Calculated properties

- ordered Al0.5In1.5O3 [R3], +1.6% biaxial strain in the (0001) plane: DFT-PBE E(ε) − E(0) 6.404 meV per atom, avg. in-plane stress (+ = tension) 5.452 GPa
- HfGeTi2O8 [Pmm2]: rev-vdW-DF2 hole effective mass m_h* harmonically averaged over directions 2.093 mₑ
- Ti3Hf2Zr3Si8 [Pmm2]: DFT-PBE E_f -0.50 eV/atom
- ZrCo3B2 [P6/mmm], +2% uniaxial strain along [11-20]: PET-OMAD-S (machine-learned potential) (remark: without LO-TO splitting) highest Γ-point phonon frequency 657 cm^-1
- B1 gallium mononitride, +1.6% uniaxial strain along [111], other dimensions held: HSE06@PBE calculated E_gap 1.26 eV; vs observed: unstrained GaN (wurtzite, P63mc): band gap 3.42 eV (300 K)
- ditantalum pentoxide [I4/mmm]: DFT (r2SCAN) calculated lowest direct bandgap 2.099 eV; vs observed: Ta2O5 (Amm2): band gap 4.0 eV (powder, diffuse reflectance)
- AlGaScN3 [Imm2], +2% biaxial strain in the (001) plane, other dimensions held: DFT-PBE mean distance to the closest neighbouring atom 2.108 Å, minimum first-shell coordination distance d_min of Ga 2.090 Å, longest Ga–X distance (X = first-shell neighbor) 2.239 Å
- ordered Ga0.75Al0.25N [Pm], -1% biaxial strain in the (001) plane: HSE06@PBE calculated E_gap 3.83 eV; vs observed: Ga0.75Al0.25N (alloy, amorphous): optical gap 4.1 eV (film, from transmission cutoff near 300 nm, UV-visible transmission)
- tetragonal diindium trisulfide: DFT (LDA) calculated lowest direct bandgap 1.049 eV; vs observed: smallest direct gap 2.03 eV (β, 300 K, optical)
- ZrSi3C2Ge2 [P3m1]: PET-OMat-S (machine-learned potential) (remark: doubtful: it includes the strain energy of another functional's geometry) E_f 0.07 eV/atom
- anti-Ruddlesden–Popper Ca4As2O [I4/mmm], +2% uniaxial strain along [001]: DFT-PBEsol volume 22.5 Å^3/atom
- Sn2PbS3 [P-3m1]: hybrid DFT (HSE06) (remark: doubtful: the step to a band edge, which was taken from another method's bands, may not hold here) calculated E_gap 0.00 eV
- SnTiPb2O6 [P4/mmm], at 6 GPa: DFT-PBE hole effective mass m_h* harmonically averaged over directions 0.486 mₑ
- MoIrO4 [Cmmm]: PW91 (remark: not the ground state) DOS(E_F) 0.378 states/eV per atom, spin polarization P close to the Fermi level 22.84 %, highest spin magnetic moment among all atomic sites 0.783 μ_B
- SnCdCu2O4 [C2/m], +1.5% biaxial strain in the (001) plane: DFT (r2SCAN) E(ε) − E(0) 4.240 meV per atom, avg. in-plane stress (+ = tension) 3.387 GPa
- ordered Cd0.5Zn0.5S [P3m1], +0.75% uniaxial strain along [1-100]: GLLB-SC electron effective mass m* 0.18 mₑ
- K2Li2OI2 [I4/mmm]: SevenNet-0 (machine-learned potential) volume 30.7 Å^3/atom
- SbI3Cl8 [P-1], +1% uniaxial strain along [100], other dimensions held: PBE+D3(BJ) calculated lowest direct bandgap 0.965 eV
- TaInAg2O5 [P4mm]: DFT (r2SCAN) volume 14.4 Å^3/atom
- ordered Ga0.8Al0.2As [Cm], -2% uniaxial strain along [010]: PET-MAD-S 1.6+D3(BJ) (machine-learned potential) volume 22.2 Å^3/atom
- Sr4As2O [I4/mmm], -1.5% uniaxial strain along [110]: HSE06@PBE calculated lowest direct bandgap 1.980 eV
- ordered Mg0.6Zn0.4O [R-3m], at 8 GPa: DFT-PBE unit cell dimension a 2.984 Å, unit-cell parameter c 36.53 Å, theoretical density 5.017 g cm⁻³, mean distance to the closest neighbouring atom 2.102 Å, minimum first-shell coordination distance d_min of Mg 2.085 Å, longest Mg–X distance (X = first-shell neighbor) 2.103 Å
- CaSnZr2Se6 [P4/mmm]: hybrid DFT (HSE06) (remark: doubtful: the step to a band edge, which was taken from another method's bands, may not hold here) calculated E_gap 0.63 eV
- Pt2Ti2GeSi [R3m], +2% biaxial strain in the (11-20) plane: PBE0 calculated E_gap 2.14 eV
- RhHfGe [P-62m], +1.5% biaxial strain in the (10-10) plane: DFT-PBEsol mean density of states in a window of roughly ±0.2 eV centred on E_F 0.632 states/eV per atom, E(ε) − E(0) 6.416 meV per atom, avg. in-plane stress (+ = tension) 4.327 GPa
- VTiC2 [R-3m], -2% biaxial strain in the (11-20) plane: GFN1-xTB (tight binding) volume 8.9 Å^3/atom
- PbTiSr2O6 [P4/mmm], at 2.5 GPa: DFT-PBEsol ΔV/V -1.544 %
- FeNbO4 [Cmmm]: SCAN (remark: not the ground state; doubtful: it includes the strain energy of another functional's geometry) E_f -2.30 eV/atom
- Al5P2As2Sb [I-4m2], on the lattice of Ga5P2As2Sb: PBEsol0 calculated E_gap 2.22 eV
- willemite-II trisilicon tetranitride, -3% biaxial strain in the (111) plane: DFT-PBE E(ε) − E(0) 33.96 meV per atom, avg. in-plane stress (+ = tension) -19.20 GPa
- NaCs3H4 [Pmmm]: DFT (LDA) (remark: without LO-TO splitting) highest Γ-point phonon frequency 848 cm^-1
- rhombohedral Bi2Se3 [R-3m]: HSE06@PBE calculated E_gap 0.52 eV; vs observed: band gap 0.27 eV (tetradymite, 298 K)